First-principles data

C28H26Si2 [No. 2]
functional: HSE06+D3
calculated band gap: 1.6 eV

In8Al2P8BiSb [No. 6]
functional: vdW-DF2
average volume per atom: 30 Å3/atom

VTaSiC3 [No. 156], under uniaxial strain of +1% in the [1-100] direction, other dimensions fixed
functional: DFT (r2SCAN)
DOS near EF (about ±0.2 eV): 0.435 states/eV per atom
total energy per atom referenced to zero strain: 1.308 meV/atom
uniaxial stress (+ tensile, − compressive): 3.586 GPa

Sr6TeS4Se [No. 12], external pressure of 0.5 GPa
functional: DFT (PBEsol)
average volume per atom: 28 Å3/atom

ZnBi2PbO6 [No. 146]
functional: DFT (PBEsol)
average volume per atom: 14 Å3/atom

HRhS2 [No. 31], (010)-plane biaxial strain: +1.6%
functional: HSE06+D3
unit-cell parameter a: 3.580 Å
b lattice parameter: 7.660 Å
c-axis length: 4.665 Å
mass density: 4.363 g cm⁻³
nearest-neighbor distance averaged over all atoms: 1.852 Å
shortest Rh–X distance (X in the first shell): 2.363 Å

Mo2Au [I4/mmm], on the lattice of Ta2Au
functional: DFT (r2SCAN)
nearest-neighbor distance averaged over all atoms: 2.822 Å
Mo-site bond length averaged over the 12 nearest neighbours: 2.930 Å

Ba2Sc2O5 [No. 123], external pressure of 9 GPa
functional: revPBE0
calculated minimum direct band gap: 3.888 eV

TiV2C2 [No. 71]
functional: PBEsol+DMFT
max. long-lived d moment (PM state): 0.093 Bohr magnetons
largest equal-time local magnetic moment of any d shell: 1.752 Bohr magnetons
m*/m_band: 1.179

Ruddlesden-Popper Ba4Pb3O10
functional: SevenNet-0 (machine-learned potential)
ΔHf: -1.9 eV atom⁻¹

NbPd2 [No. 71]
functional: CHGNet 0.3.0 (machine-learned potential)
average volume per atom: 16 Å3/atom

Zr8Rh [I4/mmm], on the lattice of Nb8Rh
functional: rVV10
DOS near EF (about ±0.2 eV): 1.248 states/eV per atom

AgAu5Sn4Sb4 [No. 2]
functional: DFT (PBEsol)
average volume per atom: 24 Å3/atom

Sn2Cd6S7Se [No. 156]
functional: DFT (PBEsol)
ΔHf: -0.5 eV atom⁻¹

Cr3Al4In4 [Cm]
functional: DFT (r2SCAN)
remark: not the ground state
ΔHf: 0.1 eV atom⁻¹

Ba4BiTe2Br [No. 139]
functional: PET-OMAD-S+D3(BJ) (machine-learned potential)
ΔHf: -1.6 eV atom⁻¹

Fe3Pt4Si [No. 139]
functional: DFT (PBEsol)
remark: without LO-TO splitting
ω_max(Γ): 296 cm^-1

Fr2AsOF5 [No. 107], external pressure of 6 GPa
functional: DFT (PBEsol)
CBM effective mass: 0.75 m_e

C6H2Cl2N2O [P212121]
functional: HSE06+D3(BJ)
remark: doubtful
hole effective mass (harmonic mean over directions): 7.458 m_e

LaAgTiO4 [P4/nmm], at 12 GPa
functional: DFT (r2SCAN)
CBM effective mass: 0.83 m_e

NiS2O7 [No. 2]
functional: DFT (r2SCAN)
calculated band gap: 3.0 eV

Nb6Fe7 [No. 166], external pressure of 4 GPa
functional: HISS
total magnetic moment per atom: 1.2 μB/atom

CaMgV2O7 [No. 5]
functional: DFT (r2SCAN)
average volume per atom: 13 Å3/atom
measured: CaMgV2O7 (P21/c): volume 12.36 Å³/atom (diffraction)

MgLa2CoO6 [No. 148], [0001] axis strained uniaxially by -0.8%
functional: DFT (PBEsol)
total magnetic moment per atom: 0.1 μB/atom

molybdenum (Mo) [No. 229], [001] axis strained uniaxially by -2.4%
functional: DFT (r2SCAN)
DOS near EF (about ±0.2 eV): 0.575 states/eV per atom
average Fermi velocity: 8.399 10⁵ m/s
total energy per atom referenced to zero strain: 13.21 meV/atom
uniaxial stress (+ tensile, − compressive): -10.94 GPa

Mn2FePd6 [No. 69]
functional: DFT (r2SCAN)
remark: not the ground state
DOS near EF (about ±0.2 eV): 0.479 states/eV per atom
spin polarization ratio near the Fermi energy: -47.79 %
maximum site-projected spin moment: 4.008 Bohr magnetons

La2Ir3PdSi4 [P-4m2]
functional: DFT (PBEsol)
compression modulus: 168 GPa

Cu2ZnGaTe4 [No. 39]
functional: MACE-MPA-0 (machine-learned potential)
ΔHf: -0.3 eV atom⁻¹

FeZn2Al6 [No. 189], (0001)-plane biaxial strain: +0.5%
functional: PET-OMat-S (machine-learned potential)
total energy per atom referenced to zero strain: 0.373 meV/atom
average in-plane stress (σxx + σyy)/2 (tensile > 0): 0.789 GPa

ordered Cd0.25Zn0.75Se [No. 115]
functional: DFT (PBEsol)
ΔHf: -0.6 eV atom⁻¹

nitrogen (N) [No. 20]
functional: MS1
threshold energy for strong absorption (10 per micrometer): 9.165 eV
R(589 nm): 2.520 %
refractive index n (λ = 589 nm): 1.377
589 nm extinction coefficient: 0.000
refractive index n (λ = 193 nm): 1.501
193 nm extinction coefficient: 0.000
measured: N2 (solid): refractive index 1.22 (4 K)

Ta2W3Ga [No. 65], using the Ta2W3Sn cell parameters
functional: DFT (PBEsol)
DOS near EF (about ±0.2 eV): 0.671 states/eV per atom